At the r2SCAN meta-GGA level, Sc$_{4}$PtTe (space group P2$_{1}$/m) (remark: the magnetic order is undecided) shows a maximum atomic magnetic moment μ$_{max}$ of 0.13 μB, a volume magnetization μ$_{0M}$ of 0.04 T, a magnitude of the spin polarization at the Fermi level of 1 % and a min(E$_{non}$-FM) − E$_{FM}$ of 2 meV per magnetic atom.
At the HSE06 hybrid DFT level, Sc$_{3}$MoN$_{4}$ (space group Pm$\bar{3}$m) shows a maximum atomic magnetic moment μ$_{max}$ of 1.36 μB and a volume magnetization μ$_{0M}$ of 0.00 T.
At the r2SCAN+rVV10 level, CaCr$_{2}$F$_{12}$ (space group R$\bar{3}$) (remark: the magnetic order is undecided) shows a maximum atomic magnetic moment μ$_{max}$ of 0.82 μB, a volume magnetization μ$_{0M}$ of 0.12 T and a min(E$_{non}$-FM) − E$_{FM}$ of 0.0 meV per magnetic atom.
According to r2SCAN meta-GGA, Tm$_{7}$Ta$_{8}$VC$_{16}$ (space group P$\bar{1}$) (remark: 4f moments left out) has a maximum atomic magnetic moment μ$_{max}$ of 0.70 μB, a volume magnetization μ$_{0M}$ of 0.00 T, a magnitude of the spin polarization at the Fermi level of 0.00 % and a min(E$_{non}$-FM) − E$_{FM}$ of -9 meV per magnetic atom.
At the r2SCAN meta-GGA level, CoNi (space group Pmma) shows a maximum atomic magnetic moment μ$_{max}$ of 2.04 μB, a volume magnetization μ$_{0M}$ of 1.45 T, a magnitude of the spin polarization at the Fermi level of 52 % and a min(E$_{non}$-FM) − E$_{FM}$ of 102 meV per magnetic atom. Experiment gives Co0.5Ni0.5 (alloy, fcc, Fm-3m) a saturation moment per atom of 1.173 μB (298 K). Experiment gives CoNi (alloy, Fm-3m) an ordered moment of 1.8 μB (for Co, neutron diffuse scattering).
According to r2SCAN meta-GGA, Fe$_{5}$Si$_{3}$ (space group P6$_{3}$/mcm) has a maximum atomic magnetic moment μ$_{max}$ of 2.45 μB, a volume magnetization μ$_{0M}$ of 0.00 T, a magnitude of the spin polarization at the Fermi level of 0.00 % and a min(E$_{non}$-FM) − E$_{FM}$ of -11 meV per magnetic atom. In experiments on Fe5Si3 (P63/mcm), the ordered moment is 1.55 μB (Mn5Si3 type, for Fe, other of two inequivalent Fe sites) and the saturation magnetisation is 0.75 T.
At the DFT (PBEsol) level, Fe6ZnInN2 (space group Fm-3m) shows a maximum atomic magnetic moment μ$_{max}$ of 1.52 μB, a volume magnetization μ$_{0M}$ of 1.04 T, a magnitude of the spin polarization at the Fermi level of 33 % and a min(E$_{non}$-FM) − E$_{FM}$ of 18 meV per magnetic atom.
According to r2SCAN meta-GGA, MnPt7N16 (space group R-3) has a maximum atomic magnetic moment μ$_{max}$ of 2.90 μB, a volume magnetization μ$_{0M}$ of 0.00 T and a min(E$_{non}$-FM) − E$_{FM}$ of -10 meV per magnetic atom.
According to r2SCAN meta-GGA, Mn$_{2}$Pt$_{5}$Ge (space group Cmmm) has a maximum atomic magnetic moment μ$_{max}$ of 4.14 μB, a volume magnetization μ$_{0M}$ of 0.00 T, a magnitude of the spin polarization at the Fermi level of 0.00 % and a min(E$_{non}$-FM) − E$_{FM}$ of -34 meV per magnetic atom.
At the r2SCAN meta-GGA level, Ca$_{48}$Ge$_{7}$MoO$_{64}$ (space group Fm$\bar{3}$m) (remark: the magnetic order is undecided) shows a maximum atomic magnetic moment μ$_{max}$ of 1.06 μB and a volume magnetization μ$_{0M}$ of 0.01 T.
According to r2SCAN meta-GGA, Yb$_{2}$Si$_{2}$O$_{7}$ (space group C2/m) (remark: the magnetic order is undecided) has a maximum atomic magnetic moment μ$_{max}$ of 0.95 μB and a volume magnetization μ$_{0M}$ of 0.00 T.
At the r2SCAN+U+rVV10 level, inverse trirutile Cr$_{2}$TeO$_{6}$ shows a maximum atomic magnetic moment μ$_{max}$ of 2.39 μB, a volume magnetization μ$_{0M}$ of 0.00 T and a min(E$_{non}$-FM) − E$_{FM}$ of -26 meV per magnetic atom. Experimentally, it has an ordered moment of 2.45 μB (for Cr, 4.2 K).
According to r2SCAN meta-GGA, Co$_{3}$Ga$_{2}$Al$_{2}$ (space group R$\bar{3}$m) has a maximum atomic magnetic moment μ$_{max}$ of 0.93 μB, a volume magnetization μ$_{0M}$ of 0.00 T, a magnitude of the spin polarization at the Fermi level of 0.00 % and a min(E$_{non}$-FM) − E$_{FM}$ of -8 meV per magnetic atom.
At the r2SCAN meta-GGA level, CaCuF$_{5}$ (space group C2/c) shows a maximum atomic magnetic moment μ$_{max}$ of 1.19 μB, a volume magnetization μ$_{0M}$ of 0.00 T and a min(E$_{non}$-FM) − E$_{FM}$ of -104 meV per magnetic atom.
At the DFT (PBEsol) level, η-Mo$_{3}$Co$_{3}$N (remark: the magnetic order is undecided) shows a maximum atomic magnetic moment μ$_{max}$ of 0.80 μB, a volume magnetization μ$_{0M}$ of 0.27 T, a magnitude of the spin polarization at the Fermi level of 8 % and a min(E$_{non}$-FM) − E$_{FM}$ of 3 meV per magnetic atom.
According to r2SCAN meta-GGA, Sc$_{2}$ZrAg$_{2}$Cd (space group P4/mmm) (remark: the magnetic order is undecided) has a maximum atomic magnetic moment μ$_{max}$ of 0.68 μB, a volume magnetization μ$_{0M}$ of 0.00 T, a magnitude of the spin polarization at the Fermi level of 0.00 % and a min(E$_{non}$-FM) − E$_{FM}$ of 0.0 meV per magnetic atom.
At the r2SCAN meta-GGA level, Bi$_{7}$Al$_{8}$Mo(BO$_{3}$)$_{16}$ (space group C2) (remark: the magnetic order is undecided) shows a maximum atomic magnetic moment μ$_{max}$ of 1.50 μB, a volume magnetization μ$_{0M}$ of 0.03 T and a min(E$_{non}$-FM) − E$_{FM}$ of 0.0 meV per magnetic atom.
According to BEEF-vdW, EuMgPd (space group Pnma) (remark: the magnetic order is undecided) has a maximum atomic magnetic moment μ$_{max}$ of 6.84 μB, a volume magnetization μ$_{0M}$ of 1.12 T, a magnitude of the spin polarization at the Fermi level of 35 % and a min(E$_{non}$-FM) − E$_{FM}$ of -1 meV per magnetic atom.
According to r2SCAN meta-GGA, perovskite CaTcO$_{3}$ has a maximum atomic magnetic moment μ$_{max}$ of 1.53 μB, a volume magnetization μ$_{0M}$ of 0.00 T and a min(E$_{non}$-FM) − E$_{FM}$ of -241 meV per magnetic atom.
According to r2SCAN meta-GGA, Cu$_{16}$Zn$_{7}$Sn$_{8}$VS$_{32}$ (space group P1) (remark: the magnetic order is undecided) has a maximum atomic magnetic moment μ$_{max}$ of 2.12 μB, a volume magnetization μ$_{0M}$ of 0.03 T and a min(E$_{non}$-FM) − E$_{FM}$ of -1 meV per magnetic atom.
At the r2SCAN meta-GGA level, Sm5Tl2 (space group Ibam) (remark: 4f moments left out; the magnetic order is undecided) shows a maximum atomic magnetic moment μ$_{max}$ of 0.23 μB, a volume magnetization μ$_{0M}$ of 0.08 T, a magnitude of the spin polarization at the Fermi level of 35 % and a min(E$_{non}$-FM) − E$_{FM}$ of 0.0 meV per magnetic atom.
According to r2SCAN meta-GGA, Fe$_{2}$Zn$_{5}$ (space group R$\bar{3}$m) (remark: the magnetic order is undecided) has a maximum atomic magnetic moment μ$_{max}$ of 2.87 μB, a volume magnetization μ$_{0M}$ of 0.66 T, a magnitude of the spin polarization at the Fermi level of 45 % and a min(E$_{non}$-FM) − E$_{FM}$ of 1 meV per magnetic atom.
According to r2SCAN meta-GGA, Ta$_{3}$Fe$_{3}$AlSi$_{5}$ (space group Immm) has a maximum atomic magnetic moment μ$_{max}$ of 1.51 μB, a volume magnetization μ$_{0M}$ of 0.00 T, a magnitude of the spin polarization at the Fermi level of 0.00 % and a min(E$_{non}$-FM) − E$_{FM}$ of -15 meV per magnetic atom.
At the r2SCAN+U level, CoSb2O4 (space group P42/mbc) shows a maximum atomic magnetic moment μ$_{max}$ of 2.61 μB, a volume magnetization μ$_{0M}$ of 0.00 T and a min(E$_{non}$-FM) − E$_{FM}$ of -5 meV per magnetic atom. Experimentally, CoSb2O4 (P42/mbc) has an ordered moment of 3.73 μB (for Co).